Simulation summary

Task: estimate the r²SCAN result for Sb at the Zn position (next to 4 Te) in Zn2Hg2STe3 in Cm (1 out of 8).
Answer: lattice constant a 16.22 Å, lattice constant b 4.475 Å, lattice constant c 7.625 Å, mean distance from the doped site to its 4 nearest neighbours 2.945 Å and change in volume per atom 3.635 %

Q: What does HSE give for AuCs4Br3 in Cmmm?
A: The lattice constant a is 10.45 Å, the lattice constant b is 14.75 Å and the lattice constant c is 5.211 Å.

Task: estimate the GGA-PBEsol result for Pd7Sc3 in P-1.
Answer: lattice constant a 4.007 Å, lattice constant b 5.564 Å and lattice constant c 7.518 Å

Q: What does GGA-PBEsol give for a slab model of the (100) surface of Al2Y4O (≈11-Å-thick layer, indices in the ordered crystal's lattice basis)?
A: The lattice constant a is 4.542 Å, the lattice constant b is 15.78 Å, the mean distance to the nearest neighbour is 2.609 Å and the height between the outermost atoms is 9.339 Å.

Task: estimate the HSE result for InCuS2 in Pna21.
Answer: lattice constant a 6.811 Å, lattice constant b 7.848 Å, lattice constant c 6.451 Å, density 4.671 g/cm³, mean distance to the nearest neighbour 2.374 Å and shortest distance between two atoms 2.339 Å
Experimentally, InCuS2 (roquesite, chalcopyrite type, I-42d) has a density of 4.74 g/cm³ (from X-ray cell).

Task: estimate the GGA-PBEsol result for TiHf3O8 in Immm.
Answer: lattice constant a 6.276 Å, lattice constant b 6.727 Å, lattice constant c 6.730 Å, density 8.314 g/cm³, mean distance to the nearest neighbour 2.008 Å and mean distance from Hf to its 6 nearest neighbours 2.070 Å

Task: estimate the GGA-PBEsol result for Zn substituting for Mn in MnFePd3Ni3 in P4mm (1 in 4).
Answer: lattice constant a 3.719 Å, lattice constant c 7.222 Å, mean distance from the doped site to its 12 nearest neighbours 2.659 Å and change in volume per atom -0.144 %

Task: estimate the r²SCAN result for Se at the Ge position in LiNbO3-type ZnGeO3 (1 out of 8).
Answer: lattice constant a 5.037 Å, lattice constant c 13.30 Å, mean distance from the doped site to its 6 nearest neighbours 2.046 Å and change in volume per atom 2.742 %

Q: What does HSE give for Co at the Fe position in Fe2Sr2LiN3 in C2/c (1 out of 8)?
A: The lattice constant a is 6.610 Å, the lattice constant b is 11.44 Å, the lattice constant c is 6.613 Å, the mean distance from the doped site to its 3 nearest neighbours is 1.920 Å and the change in volume per atom is -0.385 %.

Task: estimate the r²SCAN result for Sr substituting for Ca in CaRh3Sn2 in P6mm (1 in 6).
Answer: lattice constant a 5.803 Å, lattice constant c 4.114 Å, mean distance from the doped site to its 6 nearest neighbours 3.154 Å and change in volume per atom 0.426 %

Task: estimate the r²SCAN result for Li at the Ge position in A15 Nb3Ge (12.5% Li-doped).
Answer: lattice constant a 5.150 Å, mean distance from the doped site to its 12 nearest neighbours 2.920 Å and change in volume per atom 0.141 %

Task: estimate the r²SCAN result for Co20Al3B6 in Fm-3m.
Answer: lattice constant a 10.40 Å

Q: What does r²SCAN give for F at the O position (site 1 of 8) in TiNb2HfO8 in Pm (1 out of 16)?
A: The lattice constant a is 6.396 Å, the lattice constant b is 4.046 Å, the lattice constant c is 8.762 Å, the mean distance from the doped site to its 3 nearest neighbours is 2.144 Å and the change in volume per atom is 3.334 %.

Q: What does r²SCAN give for Cu substituting for Zn in orthorhombic ZnSiN2 in Pna21 (1 in 8)?
A: The lattice constant a is 5.216 Å, the lattice constant b is 6.274 Å, the lattice constant c is 5.017 Å, the mean distance from the doped site to its 4 nearest neighbours is 2.047 Å and the change in volume per atom is -0.140 %.

Q: What does r²SCAN give for MoRbCl6 in R-3m?
A: The lattice constant a is 9.523 Å, the lattice constant c is 8.603 Å, the density is 2.906 g/cm³, the mean distance to the nearest neighbour is 2.483 Å and the mean distance from Mo to its 6 nearest neighbours is 2.335 Å.

Q: What does r2SCAN+D3(BJ) give for Sb at the Sn position in SnZrS2Se2 in C2/m (1 out of 6)?
A: The lattice constant a is 13.76 Å, the lattice constant b is 3.718 Å, the lattice constant c is 6.586 Å, the mean distance from the doped site to its 6 nearest neighbours is 2.655 Å and the change in volume per atom is 0.105 %.

Task: estimate the GGA-PBEsol result for Li at the Sn position in Zr3Sn2Se8 in C2/m (1 out of 4).
Answer: lattice constant a 14.04 Å, lattice constant b 7.611 Å, lattice constant c 6.634 Å, mean distance from the doped site to its 6 nearest neighbours 2.824 Å and change in volume per atom -2.814 %

Task: estimate the r²SCAN result for Zn at the Ga position (10-fold site) in Ga3FeSc in Pm-3m (1 out of 18).
Answer: lattice constant a 6.155 Å, mean distance from the doped site to its 10 nearest neighbours 2.712 Å and change in volume per atom 2.191 %

Q: What does r²SCAN give for Na at the Sr position in TaNiSr2O6 in I4/m (1 out of 8)?
A: The lattice constant a is 5.473 Å, the lattice constant c is 7.872 Å, the mean distance from the doped site to its 12 nearest neighbours is 2.780 Å and the change in volume per atom is -1.648 %.

Task: estimate the r²SCAN result for Cu2CaO3 in Pmmn.
Answer: lattice constant a 4.085 Å, lattice constant b 10.07 Å and lattice constant c 3.560 Å
Measurements on it find a = 9.949 Å (orthorhombic buckled two-leg ladder, 10 K, Pmmn setting, neutron powder diffraction, on the paper's own axes).

Q: What does r2SCAN+D3(BJ) give for Rh at the Nb position (site 2 of 3) in 4H-NbSe2 in P-6m2 (1 out of 12)?
A: The lattice constant a is 3.449 Å, the lattice constant c is 25.01 Å, the mean distance from the doped site to its 6 nearest neighbours is 2.554 Å and the change in volume per atom is -1.674 %.

Q: What does r²SCAN give for Pt at the Ir position in Ir4ZrMg3 in P4/mmm (1 out of 16)?
A: The lattice constant a is 4.450 Å, the lattice constant c is 6.265 Å, the mean distance from the doped site to its 8 nearest neighbours is 2.739 Å and the change in volume per atom is 0.252 %.

Q: What does r²SCAN give for F at the O position in Mn2Ba2As2O in C2/m (1 out of 4)?
A: The lattice constant a is 12.12 Å, the lattice constant b is 4.207 Å, the lattice constant c is 7.532 Å, the mean distance from the doped site to its 2 nearest neighbours is 2.307 Å and the change in volume per atom is 0.619 %.

Task: estimate the r2SCAN+rVV10 result for Mo at the W position (site 1 of 3) in W3NbSe6Te2 in Pm (1 out of 6).
Answer: lattice constant a 5.886 Å, lattice constant b 3.404 Å, lattice constant c 13.36 Å, mean distance from the doped site to its 6 nearest neighbours 2.578 Å and change in volume per atom 0.035 %

Task: estimate the r2SCAN+rVV10 result for Fe at the Ge position in alpha-GeSe in Pnma (1 out of 16).
Answer: lattice constant a 11.02 Å, lattice constant b 3.804 Å, lattice constant c 4.542 Å, mean distance from the doped site to its 3 nearest neighbours 2.399 Å and change in volume per atom 0.054 %

Q: What does HSE06+D3 give for SrS2O6 in R3?
A: The lattice constant a is 5.910 Å, the lattice constant c is 16.95 Å, the density is 2.406 g/cm³, the mean distance to the nearest neighbour is 1.562 Å and the mean spacing of the layers is 5.651 Å.

Q: What does r²SCAN give for ZrCs2O3 in Cmcm?
A: The lattice constant a is 11.36 Å, the lattice constant b is 7.721 Å and the lattice constant c is 5.955 Å.

Task: estimate the r²SCAN result for B substituting for Te (site 2 of 2) in mitrofanovite Pt3Te4 in R-3m (1 in 16).
Answer: lattice constant a 3.959 Å, lattice constant c 37.48 Å, mean distance from the doped site to its 3 nearest neighbours 2.105 Å and change in volume per atom -1.039 %

Q: What does r²SCAN give for N at the O position (site 3 of 3) in Cr3NaO8 in C2/m (1 out of 24)?
A: The lattice constant a is 8.480 Å, the lattice constant b is 5.450 Å, the lattice constant c is 6.801 Å, the mean distance from the doped site to its nearest neighbour is 1.729 Å and the change in volume per atom is 0.288 %.

Task: estimate the GGA-PBEsol result for MnRuCoSn in F-43m.
Answer: lattice constant a 6.046 Å, density 10.03 g/cm³, mean distance to the nearest neighbour 2.618 Å and shortest distance between two atoms 2.618 Å

Q: What does r²SCAN give for La2YGaN in P4/mmm?
A: The lattice constant a is 5.067 Å and the lattice constant c is 4.782 Å.

Task: estimate the r²SCAN result for As at the Pt position in A15 PtMo3 (6.25% As-doped).
Answer: lattice constant a 4.982 Å, mean distance from the doped site to its 12 nearest neighbours 2.762 Å and change in volume per atom -0.154 %